Calculated properties

We ran r²SCAN on Rh3S8 (space group R-3, No. 148) (remark: doubtful) and found that its lattice constant a is 8.078 Å and its lattice constant c is 9.745 Å.
We ran GGA-PBEsol on P_B in NpB2C (space group R-3m, No. 166) (1 out of 12) and found that its lattice constant a is 6.594 Å, its lattice constant c is 10.53 Å, its mean distance from the doped site to its nearest neighbour is 1.674 Å and its change in volume per atom is 3.202 %.
We ran HSE on TlNiGaF6 (space group P312, No. 149) and found that its lattice constant a is 5.261 Å, its lattice constant c is 6.181 Å, its density is 5.007 g/cm³, its mean distance to the nearest neighbour is 2.022 Å and its shortest distance between two atoms is 1.906 Å.
We ran r²SCAN on TaWSi (space group Pnma, No. 62) and found that its lattice constant a is 6.761 Å, its lattice constant b is 3.394 Å and its lattice constant c is 8.046 Å.
We ran r²SCAN on Ni_Cu in YCuOSe (space group P4/nmm, No. 129) (1 out of 8) and found that its lattice constant a is 3.869 Å, its lattice constant c is 8.719 Å, its mean distance from the doped site to its 8 nearest neighbours is 2.605 Å and its change in volume per atom is -0.341 %.
We ran r²SCAN on Cr_Zn in stannite-type Cu2ZnGeTe4 (1 out of 4) and found that its lattice constant a is 6.046 Å, its lattice constant c is 11.95 Å, its mean distance from the doped site to its 4 nearest neighbours is 2.696 Å and its change in volume per atom is 0.337 %.
We ran r²SCAN on C_Be in B3 beryllium selenide (1 out of 27) and found that its lattice constant a is 5.165 Å, its mean distance from the doped site to its 4 nearest neighbours is 2.274 Å and its change in volume per atom is 0.146 %.
We ran r²SCAN on Sc6FeRu8Sn3 (space group P-31m, No. 162) (widely separated impurity pair) and found that its lattice constant a is 7.914 Å, its lattice constant c is 10.81 Å and its shortest distance between the two Fe atoms is 5.407 Å.
We ran r²SCAN on Fe_Co (site 2 of 2) in Co6Hf2ZrSi6 (space group C2/m, No. 12) (1 out of 12) and found that its lattice constant a is 14.19 Å, its lattice constant b is 5.257 Å, its lattice constant c is 5.440 Å, its mean distance from the doped site to its 4 nearest neighbours is 2.210 Å and its change in volume per atom is 0.188 %.
When Sb_Sn in SnSeTe (space group Pnma, No. 62) (1 out of 8) is calculated with r²SCAN, the lattice constant a is 16.32 Å, the lattice constant b is 4.124 Å, the lattice constant c is 5.970 Å, the mean distance from the doped site to its 6 nearest neighbours is 2.956 Å and the change in volume per atom is -1.425 %.
We ran r²SCAN on Y_Sc (next to 12 Al, 1 Hf and 3 Sc) in Sc3HfAl8 (space group R3m, No. 160) (1 out of 12) and found that its lattice constant a is 5.330 Å, its lattice constant c is 26.12 Å, its mean distance from the doped site to its 16 nearest neighbours is 3.196 Å and its change in volume per atom is 0.773 %.
As measured, MnFe2Si (Fm-3m) has a = 5.669 Å (X-ray diffraction). We ran r²SCAN on MnFe2Si (space group Fm-3m, No. 225) and found that its lattice constant a is 5.548 Å.
We ran r2SCAN+D3(BJ) on ordered PtSe1.5Te0.5 (space group P1, No. 1) and found that its lattice constant a is 3.817 Å, its lattice constant b is 8.395 Å and its lattice constant c is 8.430 Å.
We ran r²SCAN on Cu3AsTe4 (space group I-42m, No. 121) and found that its lattice constant a is 5.978 Å and its lattice constant c is 11.87 Å.
When Sc_Ta in β-TaNO (1 out of 8) is calculated with r²SCAN, the lattice constant a is 5.031 Å, the lattice constant b is 5.119 Å, the lattice constant c is 5.114 Å, the mean distance from the doped site to its 7 nearest neighbours is 2.198 Å and the change in volume per atom is 1.112 %.
We ran r²SCAN on HfTaAg (space group P4/nmm, No. 129) and found that its lattice constant a is 3.415 Å, its lattice constant c is 9.684 Å, its density is 13.74 g/cm³, its mean distance to the nearest neighbour is 2.863 Å and its shortest distance between two atoms is 2.835 Å.
We ran r²SCAN on Cd substituting for Ti in L12 TiAl3 (space group Pm-3m) (11.1% Cd) and found that its lattice constant a is 3.978 Å, its mean distance from the doped site to its 12 nearest neighbours is 2.847 Å and its change in volume per atom is 1.649 %.
We ran r²SCAN on Pd2Sn4Sb (space group R-3m, No. 166) and found that its lattice constant a is 4.501 Å and its lattice constant c is 28.88 Å.
When La8Ru3Pt2 (space group P-1, No. 2) is calculated with r²SCAN, the lattice constant a is 7.089 Å, the lattice constant b is 7.937 Å and the lattice constant c is 8.734 Å.
We ran r²SCAN on Nb_Zr (8-fold site) in Zr5Si3N (space group P6_3/mcm, No. 193) (1 out of 20) and found that its lattice constant a is 7.909 Å, its lattice constant c is 5.581 Å, its mean distance from the doped site to its 8 nearest neighbours is 2.727 Å and its change in volume per atom is -0.880 %.
We ran GGA-PBEsol on a (110) surface slab of ScAuAg (~7 Å thick) and found that its lattice constant a is 4.958 Å, its lattice constant b is 8.729 Å, its mean distance to the nearest neighbour is 2.822 Å and its height between the outermost atoms is 5.087 Å.
When Bi_Nb in Ti3NbN4 (space group Pm-3m, No. 221) (1 out of 4) is calculated with r²SCAN, the lattice constant a is 4.341 Å, the mean distance from the doped site to its 6 nearest neighbours is 2.255 Å and the change in volume per atom is 3.925 %.
We ran r²SCAN on Ti_Sc (site 2 of 3) in Sc5PtAu4 (space group P4/mmm, No. 123) (1 out of 20) (remark: doubtful: the k-mesh, or the interpolation on it, may be too coarse) and found that its lattice constant a is 3.356 Å and its lattice constant c is 16.80 Å.
We ran r²SCAN on InAl2NP2 (space group I-4m2, No. 119) and found that its lattice constant a is 3.733 Å and its lattice constant c is 15.35 Å.
When Pd_Ir (site 3 of 4) in Hf2ZrIr9 (space group P4/mmm, No. 123) (2.78% Pd substitution) is calculated with r²SCAN, the lattice constant a is 3.948 Å, the lattice constant c is 11.84 Å, the mean distance from the doped site to its 12 nearest neighbours is 2.799 Å and the change in volume per atom is 0.072 %.
When LaGaSe2 (space group Pmc2_1, No. 26) is calculated with r²SCAN, the lattice constant a is 4.254 Å, the lattice constant b is 5.870 Å and the lattice constant c is 8.014 Å.
We ran r²SCAN on SrPbTi2O6 (space group P-1, No. 2) and found that its lattice constant a is 3.778 Å, its lattice constant b is 8.833 Å and its lattice constant c is 9.040 Å.
We ran r²SCAN on Sn_In in tetragonal thallium indium ditelluride (25% Sn substitution) and found that its lattice constant a is 8.631 Å, its lattice constant c is 7.337 Å, its mean distance from the doped site to its 4 nearest neighbours is 2.928 Å and its change in volume per atom is 0.148 %.
When Zn_Mo in WC-type molybdenum monocarbide (1 out of 18) is calculated with r²SCAN, the lattice constant a is 2.920 Å, the lattice constant c is 2.807 Å, the mean distance from the doped site to its 6 nearest neighbours is 2.300 Å and the change in volume per atom is 0.199 %.
We ran r²SCAN on lithium zinc phosphate (space group I-4, No. 82) and found that its lattice constant a is 4.710 Å and its lattice constant c is 7.424 Å.
Experiment gives GeP (I4mm) a = 3.544, c = 5.581 Å (tetragonal high-pressure phase (distorted NaCl), quenched, X-ray precession photographs). We ran r²SCAN on tetragonal germanium phosphide and found that its lattice constant a is 3.535 Å and its lattice constant c is 5.723 Å.
When Te_S in CsYbS2 (space group R-3m, No. 166) (1 out of 14) is calculated with HSE, the lattice constant a is 4.045 Å, the lattice constant c is 24.24 Å, the mean distance from the doped site to its 3 nearest neighbours is 3.014 Å and the change in volume per atom is 2.585 %.